Calculated properties

Task: estimate the HISS result for the neutral N vacancy (site 2 of 4) in NbTi4CN4 (R3m) (40-atom simulation cell).
Answer: density of states within about 0.4 eV of the Fermi level 0.298 states/eV per atom

Task: estimate the SevenNet-0 (machine-learned potential) result for a (110)-oriented surface of SnCu2Tl2Se4 (Fmm2) (4.0-Å-thick slab) (remark: doubtful).
Answer: surface energy 0.13 J/m²

Q: What does r²SCAN give for the neutral Mo vacancy (site 3 of 8) in Mo8P5 (Pm) (26-atom simulation cell)?
A: The density of states within about 0.4 eV of the Fermi level is 0.586 states/eV per atom.

Q: What does rMS-RPBEl give for Mg substituting for Ni (site 1 of 2) in SrNi4O8 (R-3m) (6.25% Mg)?
A: The density of states within about 0.4 eV of the Fermi level is 0.442 states/eV per atom, the spin polarisation near the Fermi level is 59.92 %, the net spin moment of the cell is 5.999 μB and the largest spin moment on one atom is 1.152 μB.

Q: What does AM05 give for a (101)-oriented surface of ordered Nb2W2.5Mo0.5 (P4/mmm) (12.5-Å-thick slab)?
A: The density of states within about 0.2 eV of the Fermi level is 0.829 states/eV per atom.

Q: What does r²SCAN give for zirconium germanate (C2/c)?
A: The lattice constant a is 6.897 Å, the lattice constant b is 10.59 Å and the lattice constant c is 4.878 Å.

Q: What does r²SCAN give for PdRb2H4 (P4_2/mnm)?
A: The volume is 21.0 Å³ per atom.
When it is measured, the volume is 20.60 Å³/atom (diffraction).

Q: What does r²SCAN give for the (100) surface of TaSiP (P4/nmm) (5.1 Å film)?
A: The work function is 4.85 eV.

Q: What does r²SCAN give for Ba3Au2Zn2P4 (P-3m1)?
A: The density of states within about 0.4 eV of the Fermi level is 0.154 states/eV per atom.

Task: estimate the GGA-PBEsol result for the neutral Ni vacancy in NiHfP (Pnma) (24-atom simulation cell).
Answer: density of states within about 0.4 eV of the Fermi level 0.472 states/eV per atom

Q: What does r2SCAN+D3(BJ) give for substitutional Rh on the Ga site in IGZO (R3m) (1 in every 4 substituted)?
A: The net spin moment of the cell is 2 μB and the largest spin moment on one atom is 1.256 μB.

Task: estimate the HSE06 result for Co substituting for Sc in Sc2S3 (R-3c) (1 in 16).
Answer: theoretical widest gap near the Fermi level 1.920 eV and theoretical gap between filled and empty levels 1.920 eV
In the lab, undoped Sc2S3 (Fddd) shows a band gap of 2.8 eV.